MoPt2-type VNi2 by DFT (PBEsol) -> lattice parameter a 2.502 angstrom, cell parameter along the b axis 3.523 angstrom, c-axis length 7.520 angstrom, density 8.435 g/cc, average nearest-neighbor distance 2.491 angstrom, shortest interatomic contact 2.488 angstrom; vs measured: a = 2.559, b = 3.549, c = 7.641 Å (diffraction, on the paper's own axes)
B2 NiAl [Pm-3m], Pb substituting for Al, 1 in 16 by DFT (PBEsol) -> lattice parameter a 2.890 angstrom, average bond length at the dopant site (8 nearest neighbors) 2.600 angstrom, relative change in mean atomic volume 2.845 %